Calculated properties

Bi8TeSe3P2 in Pm by GFN1-xTB (tight binding) -> volume 27.0 Å³/atom
CaSrBa₂Se₃S in No. 6 by HSE06 -> volume 31.5 Å³/atom
Ta2WVS8 in P3m1 by rev-vdW-DF2 -> volume 18.6 Å³/atom
NiPt₄Fe₅ in No. 123, under uniaxial strain of -0.75% in the [001] direction by PET-OMat-S (machine-learned potential) -> volume 12.9 Å³/atom
aluminium diboride in No. 191 by PET-OMat-S (machine-learned potential) -> volume 8.6 Å³/atom
Ni₂RhSc₃Ge₃ in No. 38 by SevenNet-l3i5 (machine-learned potential) -> volume 15.8 Å³/atom
MoSiC₂ in No. 115 by r2SCAN -> volume 11.8 Å³/atom
Ru₂SiGe in No. 225 by optPBE-vdW -> volume 13.5 Å³/atom
MnFe2Al3 in Cmmm, at 8 GPa by PBEsol -> volume 11.4 Å³/atom
InGaSSe in R3m by rVV10 -> volume 26.3 Å³/atom
HgCd₄Se₂Te₃ in No. 160, external pressure of 2 GPa by PBEsol -> volume 30.6 Å³/atom
CuPtF₄ in No. 71, under uniaxial strain of +1.5% in the [100] direction by r2SCAN -> volume 13.3 Å³/atom
Pb₇S₃SeTe₃ in No. 160 by PBEsol -> volume 29.1 Å³/atom
CuTbAs₂ in No. 129 by r2SCAN -> volume 18.7 Å³/atom; vs experiment: volume 18.83 Å³/atom (293 K, diffraction)
SnMgCu₂S₂Se₂ in No. 5 by GAM -> volume 23.9 Å³/atom
Sn₂Au₂CuAg in No. 71, under uniaxial strain of +2% in the [100] direction by AM05 -> volume 18.9 Å³/atom
Li3N in P6/mmm by AM05 -> volume 11.0 Å³/atom; vs experiment: volume 11.36 Å³/atom (diffraction)
VCs₂F₂I₄ in No. 139 by PBEsol -> volume 38.4 Å³/atom
AlTi₂O in No. 194 by HISS -> volume 12.5 Å³/atom
C₄Cl₄S₃ in No. 2 by MACE-MPA-0+D3(BJ) (machine-learned potential) (remark: doubtful: it relaxed to a cell whose proportions differ from the given one's by over 8%) -> volume 22.4 Å³/atom; vs experiment: volume 21.18 Å³/atom (180 K, diffraction)
SnCoAg₂S₄ in No. 82, biaxial ε∥ = -1%, (001) plane by MACE-MPA-0 (machine-learned potential) -> volume 22.7 Å³/atom
C₄N₅S₃ in No. 2, under uniaxial strain of -1% in the [010] direction by rVV10 -> volume 13.5 Å³/atom; vs experiment: unstrained C4N5S3 (P-1): volume 14.26 Å³/atom (293 K, diffraction)
InPd₆Gd₂ in No. 164 by r2SCAN -> volume 19.0 Å³/atom
Sr2Ni6Sn in C2/m, -1% uniaxial strain along [100] by SevenNet-l3i5 (machine-learned potential) -> volume 16.9 Å³/atom